- orthorhombic InBr in Cmcm, orthorhombic: hybrid DFT (HSE06) lattice parameter a 4.602 Å, b 12.666 Å, cell length c 4.660 Å; vs measured: a = 4.46, b = 12.39, c = 4.73 Å (diffraction, on the paper's own axes)
- tetragonal Ba2TbNbO6 in I4/m, tetragonal: B3LYP cell volume per atom 16 Å³ per atom; vs measured: volume = 15.19 Å³/atom (diffraction)
- monoclinic KEuPSe4 in P2_1/m, monoclinic: DFT (r2SCAN) lattice parameter a 6.872 Å, b 6.950 Å, cell length c 9.075 Å, crystallographic angle β 107.41 °; vs measured: a = 6.847, b = 6.952, c = 9.044 Å (crystal structure refinement, on the paper's own axes)
- monoclinic V6O13 in C2/m, monoclinic: revPBE second-order elastic constant C33 115 GPa, second-order elastic constant C44 57.0 GPa, second-order elastic constant C66 53.0 GPa
- spinel Co3O4: vdW-DF3-opt2 (remark: in its own antiferromagnetic order) net magnetization 0.0 μB/atom
- cubic Tl2O3 in Ia-3, cubic: PBE+D3 lattice parameter a 10.690 Å; vs measured: a = 10.534 Å (diffraction)
- fluorite CeO2: vdW-DF3-opt2 TO phonon frequency at Γ 276 cm^-1; vs measured: zone-centre TO phonon = 274 cm⁻¹ (F1u mode)
- B20 FeSi: RPBE aggregate shear modulus 137 GPa, orientation-averaged Young's modulus 336 GPa, isotropic Poisson's ratio 0.230, second-order elastic constant C11 367 GPa, second-order elastic constant C12 128 GPa, second-order elastic constant C13 128 GPa; vs measured: shear modulus = 116.5 GPa (ultrasonic interferometry with synchrotron X-rays), Young's modulus = 312 GPa (polycrystal, 273 K, flexural resonance), C11 = 316.7 GPa (single crystal, 300 K), C12 = 113 GPa (single crystal, 300 K)